1. δ1-MoN: DFT-PBEsol bulk modulus 379 GPa [observed: MoN (hexagonal delta, P63mc): bulk modulus = 335 GPa (powder, synchrotron XRD in diamond-anvil cell)]
2. tetragonal WCuIrRh (I-4m2, no. 119): PET-OMat-S (machine-learned potential) bulk modulus 267 GPa
3. cubic Ba₂CdH₆ (Fm-3m, no. 225): vdW-DF3-opt2 bulk modulus 38 GPa
4. tetragonal CaCuNiP₂ (I-4m2, no. 119): DFT-PBEsol bulk modulus 121 GPa